DFT results

According to DFT-r2SCAN, Sn2C3Si3 (R3m) has a volumetric mass density of 4.392 g cm⁻³, a mean distance to the closest neighbouring atom of 2.062 Å, a lattice parameter a of 3.640 Å, a lattice constant c of 35.35 Å and an average distance from the C site to its 4 nearest neighbors of 2.115 Å.
At the HSEsol level, rhombohedral ordered HgS0.25Te0.75 (R3m) shows a calculated Eg of 0.00 eV.
According to DFT-PBEsol, hexagonal WCu5 (P-62m) has a density of states N(E) averaged over approximately EF ± 0.2 eV of 0.404 states/eV per atom, a VRH shear modulus G of 68.59 GPa, an E_Hill of 184.2 GPa, an elastic stiffness c11 of 308.3 GPa, an elastic stiffness c12 of 176.3 GPa and an elastic stiffness c13 of 114.4 GPa.
According to DFT (LDA), trigonal KCdTlCl6 (P312) (remark: doubtful: it relaxed to a cell whose proportions differ from the given one's by over 8%) has an elastic stiffness c13 of 15.44 GPa, an elastic stiffness c33 of 20.06 GPa, an elastic stiffness c44 of 7.91 GPa, a Poisson's ratio νH in the Hill approximation of 0.362, a longitudinal wave velocity of the polycrystalline aggregate of 2.854 km s⁻¹ and a speed of sound (shear waves, polycrystal) of 1.327 km s⁻¹.
According to HISS, rhombohedral BaIr2Co (R3m) has a density of states N(E) averaged over approximately EF ± 0.2 eV of 0.244 states/eV per atom, a spin polarisation near the Fermi level of -14.14 % and a maximum local spin moment of 2.045 μ_B.
At the DFT-PBEsol level, RbPbTlBr6 (P312) (+1.5% biaxial strain in the (11-20) plane, other dimensions held) shows a strain energy of 1.174 meV per atom and a mean in-plane normal stress in the tension-positive convention of 0.306 GPa.
According to PET-OMAD-S (machine-learned potential), tetragonal Ga7NP6 (I-4m2) (remark: without LO-TO splitting) has an ω_max(Γ) of 465 cm⁻¹.
At the PET-OMAD-S (machine-learned potential) level, alpha-gallia (R-3c) (ε_biax = +1% in the (10-10) plane) shows an average volume per atom of 9.8 A^3/atom. Experiment gives unstrained Ga2O3 (C2/m) a volume of 10.44 Å³/atom (273 K, diffraction).